HSE06 hybrid DFT run on Rb5Au3O2 [Pbam], (100) surface, 11.0 Å film finished: theoretical energy gap = 1.66 eV
HSE06 hybrid DFT run on In2Te(100) [No. 63], 6.5-Å-thick slab finished: theoretical energy gap = 0.00 eV
HSE06 hybrid DFT run on RuRh2Pt6(100) [No. 12], 8.2-Å-thick slab finished: theoretical energy gap = 0.00 eV
r2SCAN meta-GGA run on SrRhGa [No. 129] finished: theoretical energy gap = 0.00 eV
HSEsol run on BaPd2InGe(100) [No. 129], 4.5-Å-thick slab finished: theoretical energy gap = 0.00 eV
PBEsol+DMFT run on Ni2PtF8(100) [No. 12], 9.2-Å-thick slab (remark: not the ground state) finished: theoretical energy gap = 2.64 eV
HSE06 hybrid DFT run on Ti4Ru5Si [No. 123] finished: theoretical energy gap = 0.00 eV
HSE06 hybrid DFT run on K4H4SeS3 [P1] finished: theoretical energy gap = 3.92 eV
HSE06 hybrid DFT run on NiAs-type niobium(II) sulfide(11-20), 4.9-Å-thick slab finished: theoretical energy gap = 0.00 eV
r2SCAN meta-GGA run on Pt2Co3Cu3 [No. 21] finished: theoretical energy gap = 0.00 eV
HSE03 run on Ti3Sb(101) [No. 140], 9.3-Å-thick slab finished: theoretical energy gap = 0.00 eV; vs observed: bulk Ti3Sb (Pm-3n): band gap 0 eV (a metal, no gap)
HSE06 hybrid DFT run on Sc4Co2Cu(10-11) [No. 166], 11.2-Å-thick slab finished: theoretical energy gap = 0.00 eV